First-principles data

A neutral Si vacancy (site 5 of 5) in Mo4Ge3Si5 (P4mm) (48-atom cell) was studied in r2SCAN+D3(BJ)-ATM, where its electronic DOS in a window of about ±0.4 eV centered on the Fermi energy equals 0.256 states/eV per atom.

Within DFT (r2SCAN), v_Nb⁰ in hexagonal VNbCSn (P6̄m2, #187) (32-atom supercell) is found to have an electronic DOS in a window of about ±0.4 eV centered on the Fermi energy of 0.640 states/eV per atom.

SrAu2SnSe4 (I222) was studied in DFT (PBEsol), where its computed VBM–CBM gap equals 0.4 eV.

Within rVV10, Ge_Ga (site 3 of 4) in orthorhombic Ga₄TeSe₃ (Pmn2₁, #31) (on 1 of 16 sublattice sites) is found to have a substitution energy of 1.3 eV.

Within DFT (r2SCAN), the (11-20) surface of Ru2NiCu5 (P3m1) (3.9 Å film) (remark: doubtful) is found to have a work function Φ of 4.3 eV.

Within DFT (r2SCAN), Au_Cu⁰ in cubic Rh-Au-Cu-Zn compound RhAuCuZn (F4̄3m, #216) (32-atom supercell) is found to have an average nearest-neighbor outward relaxation at the defect site of 0.084 Å and a maximum atomic displacement in the host lattice of 0.092 Å.

Ge substituting for Ga in YGaAl2N4 (Pm) (1 in 4) was studied in DFT-LDA (remark: doubtful: it includes the strain energy of another functional's geometry), where its substitution energy equals 1.8 eV.

the (010) monoclinic gadolinium orthotantalate surface (P2/c, #13) (16.4 Å thick layer) was studied in HISS, where its net magnetic moment μ equals 1.2 μB per atom.

the (110) cubic V-Ru compound V₃Ru surface (Fm3̄m, #225) (10.4 Å thick layer) was studied in r2SCAN+SOC, where its electronic DOS in a window of about ±0.2 eV centered on the Fermi energy equals 0.926 states/eV per atom.

Within r2SCAN+D4, triclinic BiSb₅Se₆Te₃ (P1, #1) is found to have a computed widest DOS gap near the Fermi level EF of 0.644 eV and a computed HOMO-LUMO gap of 0.644 eV.

orthorhombic Sr-Pt-Ga-Al compound Sr₂Pt₂GaAl (Ibam, #72) was studied in DFT (PBEsol), where its min. optical phonon freq. at Γ (imag. as negative) equals 43.42 cm-1.

Au_Ag⁰ in monoclinic cesium silver gold selenide (CsAgAu₂Se₂) (C2/m, #12) (36-atom supercell, referenced to the pure elements) was studied in DFT (r2SCAN), where its energy of formation equals 0.1 eV.

Y_La⁰ (next to 8 La and 4 Y) in tetragonal Mg-La-Y compound MgLa₂Y (P4mm, #99) (32-atom supercell, referenced to the pure elements) was studied in DFT (PBEsol), where its energy of formation equals 0.1 eV.

V_S⁰ (next to 2 Cd and 2 Mg) in monoclinic MgCd₅S₂Te₄ (Cm, #8) (24-atom supercell) was studied in hybrid DFT (HSE06), where its average nearest-neighbor outward relaxation at the defect site equals -0.009 Å and its maximum atomic displacement in the host lattice equals 0.794 Å.

Measurements on Bi2Te2S (R-3m) find a band gap of 0.22 eV (polycrystal, from the Seebeck coefficient against temperature). monoclinic Bi₂Te₂S (C2/m, #12) was studied in HSE06+D3(BJ), where its computed VBM–CBM gap equals 0.5 eV.

Within DFT-LDA, a nanosheet of monoclinic rhodium gallium selenide (RhGaSe₃) (P2₁/m, #11) (3-layer) is found to have an IP of 5.6 eV.

Within DFT (PBEsol), orthorhombic magnesium zinc oxide (MgZn₄O₅) (Immm, #71) is found to have a cell volume per atom of 10 Å³ per atom.

V_Te⁰ (site 2 of 2) in triclinic Sn₂S₃Te (P1, #1) (24-atom supercell) was studied in r2SCAN+rVV10, where its electronic DOS in a window of about ±0.4 eV centered on the Fermi energy equals 0.140 states/eV per atom.

A (110) slab of cubic gold copper silicide (AuCuSi) (F4̄3m, #216) (8.1 Å thick layer) was studied in DFT-LDA (remark: doubtful), where its electronic DOS in a window of about ±0.2 eV centered on the Fermi energy equals 0.273 states/eV per atom.

Within hybrid DFT (HSE06), monoclinic zirconium niobium boride (Zr₅NbB₅) (C2/m, #12) is found to have an electronic DOS in a window of about ±0.4 eV centered on the Fermi energy of 0.364 states/eV per atom.

Within HSEsol, trigonal tungsten molybdenum vanadium telluride (WMo₂VTe₈) (P3m1, #156) is found to have a computed widest DOS gap near the Fermi level EF of 0.467 eV, a computed HOMO-LUMO gap of 0.467 eV and a maximum local spin moment of 1.451 μ_B.

Within GAM, Ga_Y⁰ in tetragonal Y-Sc-Ga compound YScGa (P4/nmm, #129) (24-atom supercell, referenced to the pure elements) (remark: doubtful: it includes the strain energy of another functional's geometry) is found to have an energy of formation of 1.2 eV.

orthorhombic PbVO₃Cl (Pnma, #62) was studied in PET-MAD-S 1.6 (machine-learned potential), where its cell volume per atom equals 16 Å³ per atom.

Within DFT (PBEsol), tetragonal iron copper selenide (FeCu₄Se₄) (I4̄2m, #121) is found to have a net magnetic moment μ of 0.4 μB per atom.

Within hybrid DFT (HSE06), V_O⁰ (site 4 of 4) in triclinic MgMn₂P₂O₈F₂ (P1̄, #2) (30-atom supercell) is found to have a computed widest DOS gap near the Fermi level EF of 1.546 eV, a computed HOMO-LUMO gap of 1.546 eV, a net spin magnetic moment per cell of 0.000 μ_B and a maximum local spin moment of 3.710 μ_B.

Ti_Ta⁰ (site 1 of 2) in triclinic titanium tantalum niobium carbide (Ti₄Ta₃NbC₈) (P1̄, #2) (32-atom supercell, referenced to the pure elements) was studied in DFT (PBEsol), where its energy of formation equals -0.5 eV.

Within HSE12s, orthorhombic strontium gold phosphide (SrAuP) (Cmc2₁, #36) is found to have a computed VBM–CBM gap of 0.6 eV.

Within DFT (r2SCAN), V_Si⁰ (site 4 of 4) in rhombohedral Ge₇Si₄C₃ (R3m, #160) (42-atom supercell) is found to have an average nearest-neighbor outward relaxation at the defect site of -0.250 Å and a maximum atomic displacement in the host lattice of 0.269 Å.

Within DFT (PBEsol), Ru_Al⁰ (next to 5 Al, 5 Cu and 1 Ru) in monoclinic Ru-Cu-Al compound RuCu₄Al₅ (Cm, #8) (30-atom supercell) is found to have an electronic DOS in a window of about ±0.4 eV centered on the Fermi energy of 0.404 states/eV per atom.

Ge_Si⁰ in monoclinic Al₂GeSiO₇ (Cc, #9) (44-atom supercell, referenced to the pure elements) was studied in MACE-MPA-0 (machine-learned potential) (remark: doubtful: the cell isn't fully relaxed), where its energy of formation equals 3.4 eV.

Within hybrid DFT (HSE06), a (100) surface slab of Cs-K-Au compound CsK₂Au₂ (approximately 10 Å thick, indexed in the unit cell of the ordered structure) (remark: doubtful: this k-mesh is coarse for a metal) is found to have a work function Φ of 2.2 eV.

Within r2SCAN+rVV10, a neutral Sn vacancy (site 3 of 3) in Sn4Ge4SSe7 (Pm) (32-atom cell) is found to have a computed widest DOS gap near the Fermi level EF of 0.321 eV and a computed HOMO-LUMO gap of 0.321 eV.